Computed values

| formula | symmetry | system | experimental value | functional | remark | highest Γ-point phonon frequency [cm-1] |
|---|---|---|---|---|---|---|
| 1T-SnSSe | - | +1% biaxial strain parallel to (0001) | - | SevenNet-l3i5+D3(BJ) (machine-learned potential) | without LO-TO splitting | 299 |
| Mo3Cu | Pm-3m | - | - | PET-OMAD-S (machine-learned potential) | without LO-TO splitting | 251 |
| Ti₂VC₃ | #139 | - | - | PET-MAD-S 1.6 (machine-learned potential) | without LO-TO splitting | 674 |
| rutile GeO2 | P42/mnm | - | highest zone-centre phonon = 870 cm⁻¹ (rutile, B2g Raman) | rigid-ion Morse (force field) | without LO-TO splitting | 975 |
| rock-salt barium sulfide | - | (001) in-plane biaxial strain of +2.4%, no out-of-plane cell relaxation | unstrained BaS (Fm-3m): highest zone-centre phonon = 150 cm⁻¹ (infrared reflection TO mode) | PET-OMat-S+D3(BJ) (machine-learned potential) | without LO-TO splitting | 152 |
| Ag₂CuIn | #187 | - | - | DFT (PBEsol) | without LO-TO splitting | 201 |
| TiSiC₂ | #115 | - | - | DFT-LDA | without LO-TO splitting | 780 |
| CuTlTe₂ | #122 | - | - | PET-OMAD-S (machine-learned potential) | without LO-TO splitting | 185 |